{"formula": "Dy7Co4InGe12", "sg": "P4/m", "xc": "PBE", "lattice parameter a [angstrom]": 10.38, "c lattice constant [angstrom]": 4.207, "observed": "a = 10.352, c = 4.178 Å (293 K, diffraction)"}
{"formula": "monoclinic Hf3S5Se3Zr", "sg": "Cm", "xc": "PET-OMat-S+D3(BJ) (machine-learned potential)", "cell volume per atom [A^3/atom]": 22.8}
{"formula": "trigonal ordered MoSe0.5Te1.5", "sg": "P3m1", "case": "-1.2% biaxial strain in the (0001) plane", "xc": "LDA", "m_e* [mₑ]": 0.48}
{"formula": "orthorhombic Ni3Rb2S4", "sg": "Fmmm", "xc": "vdW-DF-cx", "calculated band-gap energy [eV]": 0.75}
{"formula": "tetragonal ordered Ga0.75Al0.25", "sg": "P4/mmm", "xc": "LDA", "minimum optical phonon frequency ω_min at the Γ point (imaginary modes negative) [cm^-1]": -37.16}
{"formula": "monoclinic CaCdMg2S4", "sg": "Cm", "xc": "HSE06@PBE", "calculated minimum direct band gap [eV]": 3.614}
{"formula": "In2GaP2Sb", "sg": "Imm2", "xc": "LDA", "remark": "without LO-TO splitting", "highest optical phonon frequency at Γ [cm^-1]": 355}
{"formula": "trigonal CdSb2Ti", "sg": "P3m1", "case": "on the lattice of CdZrSb2", "xc": "PBEsol", "average Fermi velocity [10⁵ m/s]": 2.136}
{"formula": "cubic OSb", "sg": "Pm-3m", "xc": "PBE", "calculated density [g/cc]": 6.661, "⟨d_NN⟩ [angstrom]": 2.344, "lattice parameter a [angstrom]": 4.688, "⟨d⟩ from the Sb site to its 4 NNs [angstrom]": 2.344}
{"formula": "rhombohedral Bi2Se3", "sg": "R-3m", "xc": "PBE", "remark": "doubtful: the gap is so narrow that the bands may be crossed or inverted", "calculated minimum direct band gap [eV]": 0.131, "observed": "band gap = 0.27 eV (tetradymite, 298 K)"}
{"formula": "trigonal HfSSe", "sg": "P3m1", "case": "-1.5% uniaxial strain along [0001]", "xc": "MACE-MPA-0+D3(BJ) (machine-learned potential)", "cell volume per atom [A^3/atom]": 22.4}
{"formula": "trigonal ordered In0.5Ga0.5As", "sg": "P3m1", "xc": "r²SCAN", "cell volume per atom [A^3/atom]": 25.6}
{"formula": "cubic C4NbTi3", "sg": "P-43m", "case": "+1% uniaxial strain along [110]", "xc": "LDA", "average DOS within approximately ±0.2 eV of the Fermi level [states/eV per atom]": 0.410, "E_strain [meV/atom]": 0.541, "axial stress under uniaxial loading (tensile positive) [GPa]": 1.332}
{"formula": "monoclinic Ni5O8Re", "sg": "Cm", "xc": "PBE+U", "formation enthalpy [eV atom⁻¹]": -1.36}
{"formula": "trigonal Ge3Si4Sn5", "sg": "P3m1", "case": "-3% uniaxial strain along [1-100]", "xc": "PET-OMat-S (machine-learned potential)", "cell volume per atom [A^3/atom]": 27.1}
{"formula": "Fe2GaO4", "sg": "Imma", "case": "+0.5% biaxial strain in the (100) plane", "xc": "WC", "remark": "doubtful", "average DOS within approximately ±0.4 eV of the Fermi level [states/eV per atom]": 0.509, "spin polarization near E_F [%]": 3.78}
{"formula": "NbWMo2S8", "sg": "Pmm2", "case": "-3% uniaxial strain along [010]", "xc": "GFN1-xTB (tight binding)", "average DOS within approximately ±0.4 eV of the Fermi level [states/eV per atom]": 0.323, "E_strain [meV/atom]": 4.991, "axial stress under uniaxial loading (tensile positive) [GPa]": -3.281}
{"formula": "beta-disodium disulfide", "sg": "P63/mmc", "case": "+2% biaxial strain in the (0001) plane", "xc": "GLLB-SC", "calculated band-gap energy [eV]": 2.95}
{"formula": "hexagonal ClPW", "sg": "P-6m2", "xc": "LDA", "average DOS within approximately ±0.2 eV of the Fermi level [states/eV per atom]": 0.636}
{"formula": "anatase HfO2", "sg": "I41/amd", "xc": "LDA", "remark": "without LO-TO splitting", "highest optical phonon frequency at Γ [cm^-1]": 676, "observed": "HfO2 (P21/c): highest zone-centre phonon = 773 cm⁻¹ (Raman scattering)"}
{"formula": "cubic indium metal", "sg": "Im-3m", "xc": "LDA", "average DOS within approximately ±0.2 eV of the Fermi level [states/eV per atom]": 0.458, "average Fermi velocity [10⁵ m/s]": 15.19, "elastic stiffness coefficient c11 [GPa]": 46.60, "elastic stiffness coefficient c12 [GPa]": 50.92, "elastic stiffness coefficient c44 [GPa]": 10.32}
{"formula": "tetragonal O6SnSrTi2", "sg": "I-42m", "xc": "PBE", "calculated density [g/cc]": 5.420, "⟨d_NN⟩ [angstrom]": 2.106, "lattice parameter a [angstrom]": 5.549, "c lattice constant [angstrom]": 7.923, "⟨d⟩ from the Sn site to its 8 NNs [angstrom]": 2.690}
{"formula": "3C-SiC", "sg": "F-43m", "case": "-3% biaxial strain in the (111) plane", "xc": "PBE", "m_e* [mₑ]": 0.29, "observed": "unstrained SiC (zincblende, F-43m): electron mass = 0.31 m_e"}
{"formula": "trigonal titania", "sg": "P3221", "case": "-1.5% biaxial strain in the (0001) plane", "xc": "GFN1-xTB (tight binding)", "calculated band-gap energy [eV]": 3.12, "observed": "unstrained TiO2 (anatase, I41/amd): band gap = 3.2 eV"}